Computed values

1. Ge₂ZrSiO₆ [Amm2]: SCAN (remark: doubtful: it includes the strain energy of another functional's geometry) formation energy from the elements -2.36 eV/atom
2. VS₂, freestanding sheet, at the lattice parameters of VSe₂: PBE total magnetic moment per atom 0.32 μB per atom
3. InN: HSE06 theoretical bandgap 0.75 eV; vs expt.: band gap 0.7 eV (wurtzite, 298 K, approximate)
4. GaAl₂B₂N₅ [R3m]: PBEsol V/N 8.8 A^3/atom
5. ordered SnS₀.₆Se₁.₄ [P3m1], -3% equibiaxial strain in (0001): HSE06@PBE theoretical Eg (direct) 1.567 eV
6. FeCo2Pt [P2/m]: revPBE total magnetic moment per atom 1.61 μB per atom
7. ordered Ta₁.₅Nb₀.₅O₅ [Amm2], P = 1.5 GPa: PBE0@PBE theoretical bandgap 5.44 eV
8. Mn₃Co₆Zn₂Sb [P-3m1]: PBEsol total magnetic moment per atom 1.05 μB per atom
9. matlockite (PbFCl) [P4/nmm], -3% equibiaxial strain in (100): r2SCAN V/N 19.8 A^3/atom; vs expt.: unstrained PbFCl (P4/nmm): volume 20.40 Å³/atom (diffraction)
10. NbPt₃S₆Se₂ [P2/m], P = 2 GPa: PBE+D3(BJ) maximum first-shell Pt–neighbour separation r_max 2.529 Å, ΔV/V0 -3.929 %
11. CdS [P6₃mc]: PBEsol lowest zone-center optical phonon frequency (negative if imaginary) 33.66 1/cm
12. ordered PtSSe₀.₅Te₀.₅ [P3m1]: PBE+D3(BJ) V/N 20.0 A^3/atom